Calculated properties

In experiments on Co0.75Mn0.25 (alloy, Fm-3m), the saturation moment per atom is 0.5 μB (magnetisation).
Task: estimate the DFT (r2SCAN) result for cubic MnCo$_{3}$ in #225.
Answer: net magnetic moment 2.27 μB per atom

Task: estimate the DFT-PBEsol result for Sr4Ir6O19 in I23.
Answer: net magnetic moment 0.00 μB per atom

Task: estimate the DFT (r2SCAN) result for tetragonal ScPdAg$_{2}$ in #139.
Answer: net magnetic moment 0.00 μB per atom

Task: estimate the DFT (r2SCAN) result for monoclinic Zr$_{2}$Ni$_{6}$Si in #12.
Answer: net magnetic moment 0.00 μB per atom